| Formula | Space group | Case | Functional | Remark | Volume [A^3/atom] | observed |
|---|---|---|---|---|---|---|
| orthorhombic TlVF8 | No. 38 | uniaxial [001] strain of -1% | DFT-PBEsol | - | 13.5 | - |
| trigonal TaNbNi4 | No. 164 | - | DFT-PBEsol | - | 12.5 | - |
| monoclinic Pd4Cd5 | No. 12 | - | DFT-PBEsol | - | 16.8 | - |
| SnSeS | P-4m2 | - | r2SCAN+D3(BJ) | - | 27.6 | - |
| rhombohedral KScTe2 | No. 166 | - | DFT-r2SCAN | - | 32.7 | - |
| tetragonal Pd7In | No. 139 | P = 7.5 GPa | MACE-MPA-0 (machine-learned potential) | - | 15.3 | - |
| monoclinic Pb4Zn2N2AsP | No. 6 | - | DFT-HSE06 | - | 23.3 | - |
| orthorhombic CsAu2As | No. 63 | - | DFT-PBEsol | - | 32.4 | - |
| 6H hexagonal perovskite Ba3SrTa2O9 | - | biaxially strained by +2.4% in the (0001) plane | DFT-r2SCAN | - | 16.9 | unstrained Ba3SrTa2O9 (P63/m): volume = 16.35 Å³/atom (diffraction) |
| monoclinic ScTaCoSi2 | No. 12 | biaxially strained by +1% in the (010) plane | DFT-PBEsol | - | 14.6 | - |
| orthorhombic K3AuSn4 | No. 59 | P = 1 GPa | DFT-r2SCAN | - | 34.5 | - |
| tetragonal ZrS | No. 129 | - | vdW-DF3-opt2 | - | 17.7 | volume = 19.88 Å³/atom (diffraction) |
| hexagonal Pd2Al | No. 194 | - | SCAN+rVV10 | - | 14.2 | - |
| triclinic C26H12S8 | No. 2 | - | PET-MAD-S 1.6+D3(BJ) (machine-learned potential) | - | 12.8 | volume = 12.85 Å³/atom (113 K, diffraction) |
| Ta5Mo3N8 | Amm2 | - | DFT-PBEsol | - | 10.2 | - |
| monoclinic RhMnNi2Se8 | No. 12 | - | rVV10 | not the ground state | 20.0 | - |
| Sc4CSeS2 | P-1 | - | DFT-PBEsol | - | 16.6 | - |
| hexagonal LaPt | No. 194 | - | PET-OMat-S (machine-learned potential) | - | 27.0 | - |
| tetragonal HfTa2Ge2 | No. 127 | - | DFT-r2SCAN | - | 17.1 | - |
| monoclinic Zr2N2O | No. 12 | biaxially strained by +2% in the (100) plane | DFT-PBEsol | - | 12.1 | - |
| HgZn4S2Te3 | R3m | - | DFT-PBEsol | - | 25.5 | - |
| orthorhombic HfGeO4 | No. 65 | biaxially strained by -1.2% in the (100) plane | WC | - | 10.9 | unstrained HfGeO4 (I41/a): volume = 10.34 Å³/atom (diffraction) |
| orthorhombic MnTe2 | No. 64 | biaxially strained by +0.8% in the (001) plane | r2SCAN+rVV10 | - | 27.2 | unstrained MnTe2 (Pa-3): volume = 27.89 Å³/atom (diffraction) |
| orthorhombic RuIrCo6 | No. 25 | - | MACE-MPA-0 (machine-learned potential) | - | 12.0 | - |
| cubic ScCa2TaO6 | No. 225 | - | DFT-PBEsol | - | 12.8 | - |
| Hg3Zn4Te7 | Cm | - | SevenNet-l3i5 (machine-learned potential) | - | 32.5 | - |
| cubic IrAg7 | No. 225 | P = 12 GPa | DFT-r2SCAN | - | 15.5 | - |
| rhombohedral Hg2Cd3Se5 | No. 160 | - | PET-MAD-S 1.6 (machine-learned potential) | - | 29.2 | - |
| trigonal Mg2Ga2Te2Se3 | No. 164 | - | DFT (LDA) | - | 25.0 | - |
| BaSrYFeO6 | F-43m | - | DFT-PBEsol | - | 13.1 | - |
| cubic TaSTe | No. 216 | - | DFT-PBEsol | - | 23.7 | - |
| rhombohedral Hg4ZnSe2Te3 | No. 160 | - | BEEF-vdW | - | 34.1 | - |